{"compound": "Hf3Sn", "space_group": "Pm-3n", "method": "DFT (r2SCAN)", "V/N [Å³ per atom]": 21.6}
{"compound": "cubic ordered NiSi0.5Ge0.5", "space_group": "Fm-3m", "system": "at a pressure of 8 GPa", "method": "rev-vdW-DF2", "V/N [Å³ per atom]": 11.8}
{"compound": "orthorhombic Ba2In4IrRu", "space_group": "Amm2", "method": "DFT-PBEsol", "V/N [Å³ per atom]": 25.2}
{"compound": "Ruddlesden-Popper Ba2SnO4", "space_group": "I4/mmm", "method": "rigid-ion Morse (force field)", "V/N [Å³ per atom]": 16.4, "experiment": "volume 16.17 Å³/atom (diffraction)"}